{"compound": "CaGa4O7", "space_group": "P2_1/m, #11", "method": "r²SCAN", "computed VBM–CBM gap [eV]": 3.61}
{"compound": "Nb2Mo2MnBeAlSi", "space_group": "Fmmm, #69", "method": "r²SCAN", "B_0 [GPa]": 180}
{"compound": "GeSi2O6", "space_group": "C2/c", "method": "r2SCAN+rVV10", "electron band mass [m0]": 0.54}
{"compound": "β-AgI", "experimental value": "band gap 2.8 eV (wurtzite, 300 K)", "method": "G0W0 with spin-orbit coupling", "computed VBM–CBM gap [eV]": 2.65}
{"compound": "Pd16Se3", "space_group": "C222, #21", "method": "r²SCAN", "weighted surface energy γ̄ (Wulff shape) [J m⁻²]": 0.75, "fractional area of the dominant set of symmetry-equivalent faces on the Wulff polyhedron [%]": 51, "flatness of the equilibrium crystal habit": 2.59, "elongation ratio of the Wulff shape": 1.02, "degree of sphericity of the equilibrium crystal habit": 0.80, "energy of formation for a particle 5 nanometres in size [eV atom⁻¹]": 0.031}
{"compound": "Be11Al2Si11P24", "space_group": "P1, #1", "method": "LAK", "mean atomic volume [Å3/atom]": 17.2}
{"compound": "LiCaZnSiC6", "space_group": "P3m1, #156", "method": "r²SCAN", "ΔH_f [eV atom⁻¹]": -0.16}
{"compound": "YPd4AuHg", "space_group": "Cmmm, #65", "method": "r²SCAN", "ΔH_f [eV atom⁻¹]": -0.55}
{"compound": "(103)-oriented Hf4GaGe surface", "space_group": "I422, #97", "method": "r²SCAN", "surface energy per unit area [J m⁻²]": 2.26}
{"compound": "TaMoTe3I", "space_group": "Pmna", "method": "the single-layer tool (HSE06, on r2SCAN+rVV10's structure)", "HSE06 band gap of the free-standing monolayer [eV]": 1.42}
{"compound": "BiTaO4", "space_group": "Pnna", "method": "r²SCAN", "magnetic moment [μB per atom]": 0.00}
{"compound": "(110)-oriented LaCoSi surface", "space_group": "P2_13, #198", "system": "NM calculation", "experimental value": "LaCoSi (P4/nmm): work function 2.7 eV", "method": "r²SCAN", "work function Φ [eV]": 2.63}
{"compound": "Zr6RuSb2", "space_group": "I4/mmm, #139", "method": "r²SCAN", "mean atomic volume [Å3/atom]": 22.8}
{"compound": "WOs3Ir3", "space_group": "P63/m", "system": "(0001) surface", "method": "r²SCAN", "work function Φ [eV]": 5.39}
{"compound": "AcAl3", "space_group": "P6_3/mmc, #194", "method": "r²SCAN", "magnetic moment [μB per atom]": 0.00}
{"compound": "Sc2S3", "space_group": "Fddd, #70", "method": "r²SCAN", "magnetic moment [μB per atom]": 0.00}